First-principles data

Within BEEF-vdW, Ag2 Hg1 S1 Se3 Si1 in Cm, No. 8 (remark: without LO-TO splitting) is found to have a maximum zone-center phonon frequency (no LO-TO splitting) of 493 cm-1.
Within PET-OMAD-S (machine-learned potential), Na2Al2SSe3 in C2 (remark: without LO-TO splitting) is found to have a maximum zone-center phonon frequency (no LO-TO splitting) of 422 cm-1.
Within DFT (PBEsol), stannite-type CuMn2InSe4 in I-42m, No. 121 (-2.25% biaxial strain in the (001) plane, other dimensions held) (remark: without LO-TO splitting) is found to have a maximum zone-center phonon frequency (no LO-TO splitting) of 257 cm-1.
strontium manganese copper phosphide (SrMnCuP2) in I-4m2, No. 119 was studied in hybrid DFT (HSE06) (remark: not the ground state; doubtful; without LO-TO splitting), where its maximum zone-center phonon frequency (no LO-TO splitting) equals 299 cm-1.
Within PET-OMat-S (machine-learned potential), LaTaO4 in I41/a (+3.6% biaxial strain in the (001) plane) (remark: without LO-TO splitting) is found to have a maximum zone-center phonon frequency (no LO-TO splitting) of 782 cm-1. In the lab, unstrained LaTaO4 (P21/c) shows a highest zone-centre phonon of 832 cm⁻¹ (polycrystal, 97.5% dense, infrared reflectivity fit).
Sc2FeRuIn2 in Amm2 (+2.4% uniaxial strain along [100]) was studied in MACE-MPA-0 (machine-learned potential) (remark: without LO-TO splitting), where its maximum zone-center phonon frequency (no LO-TO splitting) equals 238 cm-1.
Within DFT (PBEsol), Re2FeSn3 intermetallic in Cmmm, No. 65 (on the lattice of Mn2FeSn3) (remark: without LO-TO splitting) is found to have a maximum zone-center phonon frequency (no LO-TO splitting) of 286 cm-1.
Ta8Pd intermetallic in I4/mmm, No. 139 (at 3 GPa) was studied in SevenNet-l3i5 (machine-learned potential) (remark: without LO-TO splitting), where its maximum zone-center phonon frequency (no LO-TO splitting) equals 160 cm-1.
LuCoIn5 intermetallic in P4/mmm, No. 123 was studied in DFT (PBEsol) (remark: without LO-TO splitting), where its maximum zone-center phonon frequency (no LO-TO splitting) equals 205 cm-1.
Within PET-OMAD-S (machine-learned potential), CrB-type VB in Cmcm, No. 63 (-0.8% uniaxial strain along [010]) (remark: without LO-TO splitting) is found to have a maximum zone-center phonon frequency (no LO-TO splitting) of 780 cm-1.
Within r2SCAN+rVV10, Hf2 S3 Se3 V1 in P3m1, No. 156 (on the lattice of Hf2SnS3Se3) (remark: without LO-TO splitting) is found to have a maximum zone-center phonon frequency (no LO-TO splitting) of 308 cm-1.
Within B3LYP, CdTiSeO6 in P312 (on the lattice of CdTiTeO6) (remark: without LO-TO splitting) is found to have a maximum zone-center phonon frequency (no LO-TO splitting) of 662 cm-1.
Ge2 Pd3 Pt3 Si1 in Amm2, No. 38 was studied in MACE-MPA-0 (machine-learned potential) (remark: without LO-TO splitting), where its maximum zone-center phonon frequency (no LO-TO splitting) equals 331 cm-1.
Ac1 Ag1 O1 S1 in P4/nmm, No. 129 (on the lattice of AcAgOSe) was studied in DFT (r2SCAN) (remark: without LO-TO splitting), where its maximum zone-center phonon frequency (no LO-TO splitting) equals 432 cm-1.
Cd2PCl2 in C2/m was studied in DFT (PBEsol) (remark: without LO-TO splitting), where its maximum zone-center phonon frequency (no LO-TO splitting) equals 460 cm-1.
Within DFT (PBEsol), nickel zinc germanide (Ni2ZnGe) in P4/mmm, No. 123 (remark: without LO-TO splitting) is found to have a maximum zone-center phonon frequency (no LO-TO splitting) of 254 cm-1.
lithium niobium osmium silicide (LiNbOsSi) in F-43m, No. 216 was studied in DFT (LDA) (remark: without LO-TO splitting), where its maximum zone-center phonon frequency (no LO-TO splitting) equals 467 cm-1.
Within DFT (PBEsol), RuRh3 intermetallic in I4/mmm, No. 139 (remark: without LO-TO splitting) is found to have a maximum zone-center phonon frequency (no LO-TO splitting) of 222 cm-1.
Within GFN1-xTB (tight binding), Pb2 Se1 Te1 in Pmm2, No. 25 (remark: without LO-TO splitting) is found to have a maximum zone-center phonon frequency (no LO-TO splitting) of 140 cm-1.
PdCd intermetallic in Pnma, No. 62 was studied in DFT (PBEsol) (remark: without LO-TO splitting), where its maximum zone-center phonon frequency (no LO-TO splitting) equals 189 cm-1.
Ta2NbIr intermetallic in P42/mmc, No. 131 was studied in SevenNet-l3i5 (machine-learned potential) (remark: without LO-TO splitting), where its maximum zone-center phonon frequency (no LO-TO splitting) equals 299 cm-1.
L12 CrPd3 in Pm-3m was studied in hybrid DFT (HSE06) (remark: not the ground state; without LO-TO splitting), where its maximum zone-center phonon frequency (no LO-TO splitting) equals 205 cm-1.
Within hybrid DFT (HSE06), CaLaAuCu intermetallic in P3m1, No. 156 (remark: without LO-TO splitting) is found to have a maximum zone-center phonon frequency (no LO-TO splitting) of 215 cm-1.
Within MACE-MPA-0 (machine-learned potential), Ge4 Si1 Sn3 in Amm2, No. 38 (-0.5% biaxial strain in the (100) plane) (remark: without LO-TO splitting) is found to have a maximum zone-center phonon frequency (no LO-TO splitting) of 301 cm-1.